First-principles data

With Stillinger-Weber (force field), we obtain for Cd₄SSe₂Te (P3m1, No. 156) (P3m1 atomic arrangement with 10% mixed pairs) an average volume per atom of 28.4 Å3/atom.
With GGA-PBE, we obtain for WMoCSi (P3m1, No. 156) ((0001) in-plane biaxial strain of -2%) an average volume per atom of 12.3 Å3/atom.
Calculations on WMoO6 (P4/mmm) (at 2.5 GPa) with vdW-DF2 yield an average volume per atom of 14.4 Å3/atom.
Calculations on AgAlSSe (R3m, No. 160) ((0001) in-plane biaxial strain of -1.5%) with revPBE+D3(BJ) yield an average volume per atom of 22.4 Å3/atom.
With SevenNet-l3i5+D3(BJ) (machine-learned potential), we obtain for LiInSe2 (Pna21) an average volume per atom of 25.8 Å3/atom.
With LDA, we obtain for NaInCl₄ (sodium tetrachloroindate) (P3m1, No. 156) an average volume per atom of 22.5 Å3/atom.
Calculations on MgAg₆ (I4/mmm, No. 139) (-1% uniaxial strain parallel to [100]) with PET-OMat-S (machine-learned potential) yield an average volume per atom of 18.0 Å3/atom.
Calculations on Cd₂SSe (I2₁2₁2₁, No. 24) with r²SCAN yield an average volume per atom of 27.1 Å3/atom.
Calculations on BiSbTe₃ (R3m, No. 160) with PET-OMAD-S+D3(BJ) (machine-learned potential) yield an average volume per atom of 30.6 Å3/atom.
With GGA-PBEsol, we obtain for ScTiN₂ (R3̄m, No. 166) an average volume per atom of 10.1 Å3/atom.
With PBE+U, we obtain for BaCa₂Mn₂O₇ (Cmcm, No. 63) an average volume per atom of 12.2 Å3/atom.
Calculations on HfZrTi2N4 (Pmmm) (-1.2% biaxial strain in the (100) plane) with SevenNet-l3i5 (machine-learned potential) yield an average volume per atom of 10.8 Å3/atom.
Calculations on PdNi₇ (P2/m, No. 10) with MEAM (force field) yield an average volume per atom of 11.5 Å3/atom.
Calculations on Co₄HfZrSi₄ (Cmmm, No. 65) with RPBE yield an average volume per atom of 13.7 Å3/atom.
With MACE-MPA-0 (machine-learned potential), we obtain for TiAl₃C₃ (P6₃/mmc, No. 194) ((0001) in-plane biaxial strain of -2%) an average volume per atom of 10.8 Å3/atom.
With GGA-PBE, we obtain for Hf₅NbC₆ (C2/m, No. 12) an average volume per atom of 12.3 Å3/atom.
With SevenNet-0 (machine-learned potential), we obtain for ZrN (zirconium nitride) (P6₃/mmc, No. 194) an average volume per atom of 12.7 Å3/atom. When ZrN (Fm-3m) is measured, the volume is 11.99 Å³/atom (diffraction).
Calculations on Bi2Sb4Te9 (P-3m1) with PBE+D3(BJ) yield an average volume per atom of 32.0 Å3/atom.
Calculations on α-quartz silica (P3₂21, No. 154) ((0001) in-plane biaxial strain of -1%) with PET-OMat-S+D3(BJ) (machine-learned potential) yield an average volume per atom of 12.4 Å3/atom. As measured, unstrained SiO2 (P3221) has a volume of 12.56 Å³/atom (298 K, diffraction).
With PET-OMat-S (machine-learned potential), we obtain for TaVO₅ (P2₁/m, No. 11) ((010) in-plane biaxial strain of -3%) an average volume per atom of 12.8 Å3/atom. As measured, unstrained TaVO5 (Pnma) has a volume of 16.19 Å³/atom (diffraction).
With GGA-PBEsol, we obtain for Sn₅C₂Ge₃ (I4̄m2, No. 119) an average volume per atom of 22.8 Å3/atom.
With PBE+D3(BJ), we obtain for berndtite (tin disulfide) (P3̄m1, No. 164) ((0001) in-plane biaxial strain of -2.4%) an average volume per atom of 21.9 Å3/atom.
With PET-MAD-S 1.6 (machine-learned potential), we obtain for WTiO₄ (I4̄m2, No. 119) ((001) in-plane biaxial strain of +1%) an average volume per atom of 11.3 Å3/atom.
With GGA-PBE, we obtain for In₅Sb₃As₂ (I4̄m2, No. 119) ((001) in-plane biaxial strain of -1.5%) an average volume per atom of 33.2 Å3/atom.